At the PET-OMAD-S (machine-learned potential) level, La3RhPd2Ga3 [P-62m] shows a bulk modulus K of 83 GPa.
At the HSEsol level, tetragonal Ta2PtSiGe [#87] shows a mean atomic volume of 15 Å3/atom.
At the PBEsol level, tetragonal CrFe5Al4 [#123] (+0.75% strain applied along the [001] axis) shows a maximum local spin moment of 0.705 μB, a strain energy Es of 0.392 meV/atom and a uniaxial stress σ (positive in tension) of 1.518 GPa.
According to LAK, beta-WB [#63] (-1.6% strain applied along the [010] axis) has a D(E) averaged from about 0.2 eV below to about 0.2 eV above EF of 0.344 states/eV per atom and a mean carrier speed at the Fermi energy of 7.257 10⁵ m/s.
At the AM05 level, tetragonal Pb6CdS7 [#139] (+1% biaxial strain parallel to (001), zero out-of-plane strain) shows a computed min. direct gap of 0.821 eV.
According to r2SCAN, HgAlN3O6 [R3] (remark: doubtful) has a hole effective mass mh* harmonically averaged over directions of 8.103 m0.
According to TASK, monoclinic CuCoP2O7 [#5] has a net magnetization of 0.4 μB/atom.
At the PBEsol level, hexagonal Ta2Co3Si [#194] shows a stiffness matrix element C33 of 496.3 GPa, a stiffness matrix element C44 of 103.1 GPa, a Poisson's ratio from the Hill-averaged bulk and shear moduli of 0.283, an aggregate compressional wave velocity VP of 5.958 km/s, a S-wave velocity of the polycrystalline material of 3.279 km/s and a Debye temperature from elastic wave velocities of 470.4 K.
At the MACE-MPA-0+D3(BJ) (machine-learned potential) level, rhombohedral Ir4Sb4TeS3 [#146] shows an enthalpy of formation of -0.5 eV/atom.
According to HSE06+D3, Ca2PbCl6 [P-31m] (-0.75% biaxial strain in the (0001) plane) has a lattice parameter along the a axis of 7.205 Å, a lattice constant c of 5.936 Å, a ρ_calc of 3.111 g cm⁻³, a mean nearest-neighbor separation of 2.766 Å, a shortest Ca–X distance (X in the first shell) of 2.751 Å and a longest Ca bond length in the first coordination shell of 2.751 Å.
At the r2SCAN level, Sc3As2Bi [P63/mmc] (on the lattice of Sc3P2Bi) shows a mean nearest-neighbor separation of 2.717 Å and an average nearest-neighbor distance at the 6-coordinate As site of 2.683 Å.
At the HSE06 level, cubic HfZr3Co4Pd4In4 [#215] shows a computed band gap of 0.0 eV.
At the r2SCAN level, Ba2Fe2OSe2Cl2 [I4/mmm] shows a mean atomic volume of 22 Å3/atom.
According to r2SCAN, NaMnAs [P4/nmm] (at 4.5 GPa) (remark: doubtful: it relaxed to a cell whose proportions differ from the given one's by over 8%) has a mean atomic volume of 19 Å3/atom.
At the MACE-MPA-0 (machine-learned potential) level, TaIr3 [I4/mmm] shows a lowest ω_opt(Γ) (< 0 if imaginary) of 94.18 1/cm.
According to r2SCAN, monoclinic CoPd2Ge4 [#12] has a D(E) averaged from about 0.2 eV below to about 0.2 eV above EF of 0.369 states/eV per atom.
At the r2SCAN+D3(BJ)-ATM level, monoclinic Zr5NbC5 [#12] (-0.75% strain applied along the [001] axis) shows a D(E) averaged from about 0.4 eV below to about 0.4 eV above EF of 0.313 states/eV per atom, a strain energy Es of 0.879 meV/atom and a uniaxial stress σ (positive in tension) of -2.772 GPa.
At the PBE level, TmMn6GaGe5 [P6mm] shows a mean atomic volume of 14 Å3/atom.
According to LDA, wurtzite InN [P63mc] (+2.25% biaxial strain in the (0001) plane, other dimensions held) has a strain energy Es of 15.62 meV/atom and a mean in-plane stress σ∥ (positive = tensile) of 6.907 GPa.
At the PBEsol level, hcp Co shows a mean atomic volume of 10 Å3/atom. Experimentally, it has a volume of 11.08 Å³/atom (diffraction).
At the r2SCAN level, tetragonal MnCo2PdNi4 [#115] (remark: doubtful: the cell isn't fully relaxed) shows a net magnetization of 1.3 μB/atom.
At the rVV10 level, C4H12F4O2Te2Ge2 [P-1] (at 4.5 GPa) shows an electron band mass of 0.63 m0.
At the r2SCAN-L level, monoclinic SrAuSe2 [#12] (remark: doubtful: the cells may differ in a second way, such as a distortion that only some of them made, so their differences needn't come from the stated change) shows a mean atomic volume of 28 Å3/atom.
At the PBEsol level, VCo6Ge [P4/mmm] shows a lattice parameter along the a axis of 3.552 Å, a lattice constant c of 6.803 Å, a ρ_calc of 9.230 g cm⁻³, a mean nearest-neighbor separation of 2.453 Å, a shortest Co–X distance (X in the first shell) of 2.446 Å and a longest Co bond length in the first coordination shell of 2.512 Å.